{"formula": "Ge", "sg": "Cmmm, orthorhombic", "xc": "a learned potential, on a structure that the potential relaxed and DFT didn't", "mean atomic volume of the structure optimised with a machine-learned potential and not with DFT [Å³ per atom]": 22.88, "MLFF formation energy E_form of the MLFF-optimised structure without DFT re-optimisation [eV per atom]": 0.159, "MLP-predicted formation energy with respect to competing phases for a structure relaxed by the MLP only, without DFT [meV/atom]": 159, "experimental value": "Ge (Fd-3m): volume = 22.63 Å³/atom (diffraction)"}
{"formula": "ZnAl31As31Po", "sg": "R3m, rhombohedral", "xc": "r2SCANh", "cell volume per atom [Å³ per atom]": 23}
{"formula": "ordered InSb0.5As0.5", "sg": "P212121, orthorhombic", "xc": "r2SCAN+rVV10", "formation energy ΔEcp relative to the most competing phases [meV/atom]": 78}
{"formula": "Ba2Ge4MoSi3O18", "sg": "Pm, monoclinic", "xc": "r²SCAN", "remark": "the magnetic order is undecided", "largest atomic magnetic moment [μ_B]": 0.94, "Js [T]": 0.06}